Computed values

Calculations on CoGe (space group Pm-3m) (on the lattice of CoFe) with DFT (PBEsol) yield a density of states N(E) averaged over approximately E_F ± 0.2 eV of 0.899 states/eV per atom, an average electron speed at the Fermi level of 2.771 10⁵ m/s, a spin polarization near E_F of -51.48 %, a C11 of 263.1 GPa, a C12 of 264.6 GPa and a C44 of 67.11 GPa.

With DFT (PBEsol), we obtain for germanium a density of states N(E) averaged over approximately E_F ± 0.2 eV of 0.018 states/eV per atom, a Voigt–Reuss–Hill shear modulus of 47.92 GPa, a Young's modulus E in the Hill approximation of 116.2 GPa, a C11 of 114.4 GPa, a C12 of 43.75 GPa and a C44 of 58.77 GPa. As measured, it has a shear modulus of 56.4 GPa (isotropic-solid value), a Young's modulus of 141 GPa (orientation average), a C11 of 128.5 GPa, a C12 of 48.3 GPa (diamond, 300 K) and a C44 of 66.8 GPa (single crystal, 298 K).

Calculations on Pd3Cu3Sb2 (space group Pmm2) (on the lattice of Ag3Cu3Sb2) with LAK yield a density of states N(E) averaged over approximately E_F ± 0.2 eV of 0.396 states/eV per atom.

Calculations on titanium aluminide (space group P3m1, trigonal) with TPSS yield a density of states N(E) averaged over approximately E_F ± 0.2 eV of 0.877 states/eV per atom.

With revPBE, we obtain for K₄Cd₂CS₂ (space group P4/mmm, tetragonal) (at 1 GPa) a density of states N(E) averaged over approximately E_F ± 0.2 eV of 0.519 states/eV per atom.

With DFT-LDA, we obtain for Fe4Co3Ni (space group Cmmm) a density of states N(E) averaged over approximately E_F ± 0.2 eV of 1.102 states/eV per atom, a spin polarization near E_F of -71.81 % and a largest on-site spin moment of 2.709 Bohr magnetons.

With vdW-DF-C09, we obtain for PbSi₂ (space group C2/m, monoclinic) (+1.6% biaxial strain in the (001) plane) a density of states N(E) averaged over approximately E_F ± 0.2 eV of 0.089 states/eV per atom.

Calculations on SrPbNb₂O₆ (space group P4/mmm, tetragonal) with DFT (PBEsol) yield a density of states N(E) averaged over approximately E_F ± 0.2 eV of 0.308 states/eV per atom.

Calculations on Au₈S (space group F4̄3m, cubic) (at 4 GPa) with DFT (r2SCAN) yield a density of states N(E) averaged over approximately E_F ± 0.2 eV of 0.111 states/eV per atom.

Calculations on Fe₂Co₃Pt₃ (space group Pmmm, orthorhombic) with DFT (PBE) yield a density of states N(E) averaged over approximately E_F ± 0.2 eV of 0.896 states/eV per atom, a spin polarization near E_F of -55.61 % and a largest on-site spin moment of 3.015 Bohr magnetons.

With rev-vdW-DF2, we obtain for Ag₄NCl (space group P6̄m2, hexagonal) a density of states N(E) averaged over approximately E_F ± 0.2 eV of 0.236 states/eV per atom.

Calculations on MnNiAl₂ (space group P4/mmm, tetragonal) with DFT (r2SCAN) yield a density of states N(E) averaged over approximately E_F ± 0.2 eV of 0.476 states/eV per atom, an average electron speed at the Fermi level of 4.644 10⁵ m/s, a spin polarization near E_F of 8.59 % and a largest on-site spin moment of 2.827 Bohr magnetons.

With WC, we obtain for NbBSi₂ (space group R3m, rhombohedral) (+3% biaxial strain in the (0001) plane, other dimensions held) a density of states N(E) averaged over approximately E_F ± 0.2 eV of 0.448 states/eV per atom and an average electron speed at the Fermi level of 5.095 10⁵ m/s.

Calculations on a 2D slab of rhenium ditelluride with RPBE yield a density of states N(E) averaged over approximately E_F ± 0.2 eV of 0.655 states/eV per atom.

With SCAN, we obtain for ZrHfCN (space group Cm) (on the lattice of TiHfCN) a density of states N(E) averaged over approximately E_F ± 0.2 eV of 0.203 states/eV per atom.

With DFT (r2SCAN), we obtain for NbW₂Al₆ (space group C222, orthorhombic) a density of states N(E) averaged over approximately E_F ± 0.2 eV of 0.713 states/eV per atom.